Simulation summary

DFT (r2SCAN) predicts that ErS₂ [#14] has an electronic permittivity of 8.90, an ionic permittivity of 12.6, a refractive index of 2.98, a birefringence of 0.585, a reflectance below the gap of 0.248 and an electronic polarisability of 10.1 Å³ per formula unit.
DFT (r2SCAN) predicts that potassium metatantalate [#221] (remark: has imaginary modes) has an electronic permittivity of 4.91, a refractive index of 2.22, a birefringence of 0.000, a reflectance below the gap of 0.143, an electronic polarisability of 8.59 Å³ per formula unit and a highest polar longitudinal frequency of 798 cm-1. As measured, KTaO3 (Pm-3m) has an electronic permittivity of 4.3 (single crystal, infrared reflectivity) and a refractive index of 2.24 (cubic perovskite, single crystal, paraelectric phase).
r²SCAN and r²SCAN+rVV10 predicts that silver(I) cyanide [#160] has an electronic permittivity of 3.61, an ionic permittivity of 2.48, a refractive index of 1.90, a birefringence of 0.370, a reflectance below the gap of 0.096 and an electronic polarisability of 5.57 Å³ per formula unit. Experimentally, it has a refractive index of 1.685 (at 589 nm, least principal value).
hybrid DFT (HSE06) predicts that paraelectric lithium metaniobate [#167] has an electronic permittivity of 5.22, a refractive index of 2.28, a birefringence of 0.095, a reflectance below the gap of 0.153 and an electronic polarisability of 7.41 Å³ per formula unit. Experiment gives LiNbO3 (R3c) an electronic permittivity of 4.5 (single crystal, at 1060 nm, square of refractive index at 1.06 um), a refractive index of 2.21 (at 1550 nm) and a size of the birefringence of 0.09 (single crystal, at 589 nm).
PBEsol+U gives Mg2VO3 [P-3m1] an electronic permittivity of 4.18, an ionic permittivity of 5.92, a refractive index of 2.04, a birefringence of 0.146, a reflectance below the gap of 0.118 and an electronic polarisability of 7.02 Å³ per formula unit.
r²SCAN and r²SCAN+rVV10 predicts that Ag₂CuTaTe₄ [#111] has an electronic permittivity of 7.41, an ionic permittivity of 0.45, a refractive index of 2.72, a birefringence of 0.145, a reflectance below the gap of 0.214 and an electronic polarisability of 38.6 Å³ per formula unit.
r²SCAN+U and HSE06 predicts that MnV(PO4)2F2 [P-1] has an electronic permittivity of 3.98, an ionic permittivity of 13.0, a refractive index of 2.00, a birefringence of 0.360, a reflectance below the gap of 0.111 and an electronic polarisability of 19.8 Å³ per formula unit.
hybrid DFT (HSE06) predicts that discandium trisulfide [#12] has an electronic permittivity of 6.43, a refractive index of 2.54, a birefringence of 0.093, a reflectance below the gap of 0.189 and an electronic polarisability of 16.4 Å³ per formula unit.
DFT (r2SCAN) predicts that GaNbF6 [P312] (remark: has imaginary modes) has an electronic permittivity of 2.54, a refractive index of 1.59, a birefringence of 0.068, a reflectance below the gap of 0.052, an electronic polarisability of 11.4 Å³ per formula unit and a highest polar longitudinal frequency of 697 cm-1.
r²SCAN and HSE06 predicts that CuAuF₅ [#2] has an electronic permittivity of 2.79, an ionic permittivity of 1.90, a refractive index of 1.67, a birefringence of 0.255, a reflectance below the gap of 0.063 and an electronic polarisability of 8.55 Å³ per formula unit.
hybrid DFT (HSE06) gives YOF [Fddd] an electronic permittivity of 2.93, a refractive index of 1.71, a birefringence of 0.042, a reflectance below the gap of 0.069 and an electronic polarisability of 4.03 Å³ per formula unit. As measured, YOF (orthorhombic) has a refractive index of 1.76 (at 589 nm).
r²SCAN+U and HSE06 predicts that Sr₂CoO₂Cl₂ [#139] has an electronic permittivity of 3.51, an ionic permittivity of 7.10, a refractive index of 1.87, a birefringence of 0.038, a reflectance below the gap of 0.093 and an electronic polarisability of 13.6 Å³ per formula unit.
hybrid DFT (HSE06) predicts that Lu₂TiO₅ [#62] has an electronic permittivity of 3.96, a refractive index of 1.99, a birefringence of 0.024, a reflectance below the gap of 0.110 and an electronic polarisability of 12.1 Å³ per formula unit.
r²SCAN and HSE06 gives CsCrP₂S₇ [#5] an electronic permittivity of 4.39, an ionic permittivity of 3.60, a refractive index of 2.10, a birefringence of 0.463, a reflectance below the gap of 0.125 and an electronic polarisability of 36.4 Å³ per formula unit.
r²SCAN and r²SCAN+rVV10 predicts that Mg₂TeS [#160] has an electronic permittivity of 4.50, an ionic permittivity of 2.63, a refractive index of 2.12, a birefringence of 0.020, a reflectance below the gap of 0.129 and an electronic polarisability of 14.2 Å³ per formula unit.
hybrid DFT (HSE06) predicts that CrTiSbO₆ [#102] has an electronic permittivity of 4.89, a refractive index of 2.21, a birefringence of 0.159, a reflectance below the gap of 0.142 and an electronic polarisability of 13.0 Å³ per formula unit.